* Al<sub>2</sub>Sc<sub>3</sub>N<sub>5</sub> (I4/mmm), point defect O<sub>N</sub> (next to 4 Al and 2 Sc), x_O = 10%: LDA computed max. energy gap near E<sub>F</sub> 0.395 eV, computed HOMO-LUMO gap 0.000 eV
* NiLaSi<sub>2</sub>(001) (Cmcm), 6.1 Å slab: r²SCAN γ<sub>surf</sub> 1.4 J/m^2
* RuRhAl2 (P4/mmm): GGA-PBE (remark: doubtful: it includes the strain energy of another functional's geometry) formation energy from the elements -0.9 eV atom⁻¹
* seifertite (silicon dioxide), neutral point defect V<sub>O</sub>, calculated in a cell of 24 atoms: HSE06@PBE computed max. energy gap near E<sub>F</sub> 4.055 eV, computed HOMO-LUMO gap 4.055 eV; vs measured: undoped SiO2 (quartz, P3121): band gap 9.0 eV (approximate)
* Al<sub>4</sub>ZnCu(100) (I422), 12.4 Å slab: AM05 near-Fermi-level density of states (DOS, window half-width ≈ 0.2 eV) 0.400 states/eV per atom
* zinc-blende boron phosphide(110) (F-43m), 4.8 Å slab: GGA-PBE computed E<sub>gap</sub> 0.0 eV; vs measured: bulk BP (F-43m): band gap 2.1 eV (indirect)
* Ti3SeS2 (P-6m2), Hf substituting for Ti (next to 3 S and 3 Se), 1 in 12: AM05 (remark: doubtful: it includes the strain energy of another functional's geometry) substitution energy E<sub>sub</sub> 0.1 eV
* SnSiGe2 (Pm), neutral Li interstitial, 24-atom cell, from the pure elements: r²SCAN (remark: doubtful: it includes the strain energy of another functional's geometry) E<sub>f</sub> 0.1 eV
* GaInScZr<sub>3</sub> (P3m1): GGA-PBEsol (remark: doubtful: it includes the strain energy of another functional's geometry) formation energy from the elements -0.4 eV atom⁻¹
* Cd5S3Se2 (R3m), neutral Cd vacancy (site 2 of 5), 30-atom cell: GGA-PBEsol average nearest-neighbor outward relaxation at the defect site -0.103 Å, largest atomic shift in the host crystal 0.309 Å
* SnO (Pmn21), sheet, 2 layers: HSE06@PBE valence band maximum below the vacuum level 5.8 eV; vs measured: SnO (P4/nmm): ionisation energy 4.65 eV (film, p-type, measured in air, photoelectron spectroscopy in air)
* Al<sub>2</sub>NP(11-20) (P3m1), 10.5 Å slab: r²SCAN mean NN distance 1.975 Å, film thickness (nucleus to nucleus) 9.827 Å, closest atom–atom distance 1.802 Å
* KHgAs (P63/mmc), (11-20) surface, 9.0 Å film: GGA-PBEsol γ<sub>surf</sub> 0.4 J/m^2
* AlBNP(11-20) (P3m1), 9.5 Å slab: WC valence band maximum below the vacuum level 5.1 eV
* AlGaIn₂As₂P₂ (#1): GGA-PBEsol a 4.081 Å, b-axis lattice constant 7.075 Å, lattice parameter c 14.12 Å
* Co<sub>2</sub>BrCl<sub>5</sub> (Amm2): HSE06 computed E<sub>gap</sub> 2.7 eV
* CaSrF<sub>4</sub> (P4/mmm), point defect Bi<sub>Ca</sub>, 1 out of 4: HSE06@PBE computed max. energy gap near E<sub>F</sub> 5.150 eV, computed HOMO-LUMO gap 1.763 eV, total magnetic moment per cell 1 μB, maximum local spin moment 0.326 μB
* fluorite-type platinum dialuminide(111) (Fm-3m), 10.2 Å slab: GGA-PBEsol mean NN distance 2.509 Å, film thickness (nucleus to nucleus) 7.965 Å, closest atom–atom distance 2.485 Å
* PdPt3Se8 (R-3): MACE-MPA-0 (machine-learned potential) formation energy from the elements -0.2 eV atom⁻¹
* LiLaIn3Ga3 (P-4m2): GGA-PBEsol ρ<sub>calc</sub> 6.763 g/cc, mean NN distance 3.047 Å, average bond length from In to its 12 closest atoms 3.101 Å, average bond length from Ga to its 12 closest atoms 3.141 Å
* Zn₂EuP₂ (#164): r²SCAN net spin moment 1.4 Bohr magnetons per atom; vs measured: saturation moment per atom 1.36 μB (trigonal CaAl2Si2-type, single crystal, 2 K, SQUID magnetisation isotherm)
* MoW<sub>2</sub>S<sub>3</sub>Se<sub>3</sub> (Cm), isolated sheet, number of layers: 2: HSE06@PBE computed E<sub>gap</sub> 1.7 eV
* GaAlAsSb (R3m), (11-20) surface, 10.5 Å film: HSE06 CBM depth below vacuum 4.1 eV
* B19 IrW(001), 9.7 Å slab: r²SCAN vacuum work function 5.1 eV
* alpha-MoSi2 (I4/mmm), (001) surface, 7.8 Å film: GGA-PBE near-Fermi-level density of states (DOS, window half-width ≈ 0.2 eV) 0.468 states/eV per atom
* Al<sub>4</sub>Te<sub>2</sub>SeS, isolated sheet: GGA-PBEsol (remark: doubtful: the cell and its end members may not have kept one structure) mixing energy relative to isostructural Al<sub>2</sub>TeSe and Al<sub>2</sub>TeS sheets -0.815 meV/atom
* TaSbV<sub>2</sub>O<sub>10</sub> (P4), neutral point defect Vac<sub>V</sub>, calculated in a cell of 28 atoms: GGA-PBEsol computed max. energy gap near E<sub>F</sub> 0.846 eV, computed HOMO-LUMO gap 0.371 eV
* MnBiSbTe4 (R3m), sheet, 2 layers: HSE03 valence band maximum below the vacuum level 4.5 eV
* Zn<sub>3</sub>MgS<sub>2</sub>Se<sub>2</sub>(11-20) (P3m1), 9.8 Å slab: MACE-MPA-0 (machine-learned potential) γ<sub>surf</sub> 0.3 J/m^2
* AlInSc<sub>2</sub>N<sub>4</sub> (Pmm2), point defect Cd<sub>Al</sub>, 1 out of 4: MACE-MPA-0 (machine-learned potential) substitution energy E<sub>sub</sub> 3.0 eV
* AlGaO<sub>3</sub> (Cm), neutral point defect V<sub>Ga</sub> (6-fold site), calculated in a cell of 30 atoms: GGA-PBE average nearest-neighbor outward relaxation at the defect site 0.194 Å, largest atomic shift in the host crystal 0.391 Å
* GaIn<sub>4</sub>As<sub>5</sub> (R3m), neutral point defect V<sub>In</sub> (site 2 of 4), calculated in a cell of 30 atoms: GGA-PBEsol average nearest-neighbor outward relaxation at the defect site -0.417 Å, largest atomic shift in the host crystal 0.502 Å